Computed values

formula; space group; system; theory; theoretical lowest direct bandgap [eV]; measured
Si2As2O; Cmc21; (100) plane strained biaxially by -2.25%; PBEsol; 1.079; -
14H-silicon carbide; -; (10-10) plane strained biaxially by +1.5%; PBE+D3; 2.953; unstrained SiC (cubic, F-43m): smallest direct gap 6.0 eV (300 K)
BiInSe2Te; R3m; -; GW (G0W0 from PBE); 1.302; -
InScS3; P63/mmc; -; PBEsol; 1.010; -
KLaTiO4; P4/nmm; +0.8% biaxial strain in the (001) plane; HSE06; 4.205; unstrained KLaTiO4 (P4/nmm): band gap 4.09 eV (powder)
GaAl5P6; P3m1; -; RPBE; 2.114; -
bismuth oxide fluoride (BiOF); R-3m; (0001) plane strained biaxially by -2.4%; HSE06@PBE; 4.408; unstrained BiOF (matlockite (PbFCl) type, P4/nmm): band gap 3.6 eV
Sb2Se2Te; -; 2D slab; GLLB-SC; 1.498; -